Calculated properties

crystal  symmetry  case  theory  computed minimum vertical band gap [eV]  expt.
TiSn<sub>3</sub>S<sub>8</sub>  R-3m, rhombohedral  uniaxially strained by -1% along [1-100]  r2SCAN  0.907  -
Hg<sub>2</sub>PBr  -  isolated sheet  HSE06  0.250  -
Hf<sub>2</sub>SnSiO<sub>8</sub>  I-4m2, tetragonal  +3% biaxial strain parallel to (001)  GW (G0W0 from PBE)  5.018  -
RuAsP  Pmn21  -  r2SCAN  0.993  -
β-lithium nitride  -  +2.25% biaxial strain in (10-10), no Poisson relaxation  HSE06@PBE  3.341  -
Ag<sub>3</sub>AsSe<sub>3</sub>  R3c, rhombohedral  +1.5% biaxial strain parallel to (0001)  PBE0  2.357  -
In<sub>4</sub>GaAl<sub>2</sub>P<sub>7</sub>  R3m, rhombohedral  -  PBE  0.987  -
STO  P4mm, tetragonal  -  GW (G0W0 from PBE)  3.800  SrTiO3 (cubic perovskite): smallest direct gap 3.75 eV (Γ-Γ)
cadmium diarsenide  I4<sub>1</sub>22, tetragonal  -  rSCAN  1.141  -
InAlP2  R3m  -2.4% uniaxial strain along [11-20]  HSE03  1.964  Al0.5In0.5P (alloy, F-43m): smallest direct gap 2.61 eV (film, 6e+17 carriers per cm³, p-type cladding layer in laser structure, photoreflectance)
cubic perovskite yttrium orthoaluminate  Pm-3m, cubic  -  AM05  3.415  -
In<sub>2</sub>GaAl<sub>2</sub>Sb<sub>5</sub>  Cm, monoclinic  -  HSE06@PBE  0.910  -
HfO2  Pbcn  at 6 GPa  B3LYP  6.897  HfO2 (phase not stated) at ambient pressure: smallest direct gap 5.9 eV
In2ClBr  Amm2  -  HSE06@PBE  1.594  -
LaYTa<sub>2</sub>O<sub>8</sub>  P2, monoclinic  +2% biaxial strain in (010), no Poisson relaxation  PBEsol  4.104  -
Ta3NbO10  Pm  -  HSE06@PBE  4.551  -
Sr<sub>2</sub>PbSnO<sub>6</sub>  C2/m, monoclinic  +1.5% biaxial strain parallel to (001)  HSE06@PBE  1.768  -
Pb<sub>3</sub>SnTi<sub>2</sub>O<sub>9</sub>  P4/mmm, tetragonal  -  HSE06  2.922  -
ScTaO4  P21/c  -  PBE  3.701  -
rock-salt NaBr  Fm-3m  -  SCAN  4.989  band gap 7.5 eV (rock-salt, approximate)
InAlO<sub>3</sub>  R32, rhombohedral  -2% biaxial strain parallel to (10-10)  rSCAN  3.639  -
zinc blende potassium chloride  -  -  PBE  4.757  KCl (NaCl structure, Fm-3m): band gap 8.5 eV (approximate value)
hexagonal boron nitride  -  uniaxially strained by +3% along [11-20]  GW (G0W0 from PBEsol)  4.981  BN (hexagonal (h-BN), P63/mmc): smallest direct gap 6.45 eV (film, doped, 300 K, photocurrent excitation spectroscopy)
TiSiC2  P3m1  -  PBEsol  0.920  -